V-Ru-Co-Ga compound VRuCoGa (space group F$\bar{4}$3m, #216) | GGA-PBEsol | net magnetic moment μ: 0.24 μ_B/atom; vs lab value: VRuCoGa (alloy, Pm-3m): saturation moment per atom = 0.21 μB (5 K, VSM magnetisation isotherm up to 40 kOe)
Ni$_{2}$GeSi(0 0 1) (space group P2$_{1}$/m, #11), 5.7 Å film | GGA-PBEsol | WF: 4.37 eV
zirconium molybdenum germanide ZrMoGe (space group Pnma, #62), (0 1 0)-oriented surface, 3.5 Å film | TM (remark: doubtful: it includes the strain energy of another functional's geometry) | surface energy per unit area: 2.47 J/m2
Ca3Mg4 (space group P63/m), (10-10) surface, 8.1 Å film | HSE | average DOS within approximately ±0.2 eV of the Fermi level: 0.637 states/eV per atom
Ac$_{3}$O$_{4}$I (space group P4/mmm, #123), neutral vacant iodine site (Va$_{\mathrm{I}}$), 32-atom cell | r²SCAN | average outward breathing displacement of the defect's nearest neighbours: -0.001 Å | maximum displacement of a host atom from its unrelaxed position: 0.007 Å
TiTaO4 (space group P2/c) | GGA-PBEsol | net magnetic moment μ: 0.16 μ_B/atom
GaVO4 (space group Cmcm) | r²SCAN | calculated smallest direct gap: 3.608 eV
Cd$_{4}$ZnS$_{4}$Te (space group Imm2, #44) | GGA-PBEsol (remark: without LO-TO splitting) | highest Γ-point phonon frequency: 284 cm⁻¹